{"formula": "FeCrV4", "sg": "P4/mmm", "xc": "PBEsol", "remark": "without LO-TO splitting", "highest-frequency Γ mode without LO–TO splitting [cm^-1]": 341}
{"formula": "WMn5", "sg": "C2/m", "xc": "PBEsol", "remark": "without LO-TO splitting", "highest-frequency Γ mode without LO–TO splitting [cm^-1]": 290}
{"formula": "Ru2AlB2", "sg": "P4/mbm", "xc": "PBEsol", "remark": "without LO-TO splitting", "highest-frequency Γ mode without LO–TO splitting [cm^-1]": 615}
{"formula": "SrO", "sg": "P42/mnm", "case": "at the lattice parameters of BaO", "observed": "unstrained SrO (Fm-3m): highest zone-centre phonon 227 cm⁻¹ (infrared dielectric response)", "xc": "WC", "remark": "without LO-TO splitting", "highest-frequency Γ mode without LO–TO splitting [cm^-1]": 365}